Computed values

## rock salt ZrN, +1% uniaxial strain along [001]
DFT (PBEsol) results
calculated energy gap: 0.00 eV
lab value: unstrained ZrN (Fm-3m): band gap 0 eV (a metal, no gap)

## Au2Pd2SnSb (space group Pmm2)
DFT (PBEsol) results
average volume per atom: 20.9 Å3/atom

## spinel MgIn₂O₄
MACE-MPA-0 (machine-learned potential) results
lowest optical phonon frequency at Γ (imaginary shown as negative): 75.89 cm-1

## Co1 Fe5 Rh4 (space group #83)
MACE-MPA-0 (machine-learned potential) results
average volume per atom: 13.3 Å3/atom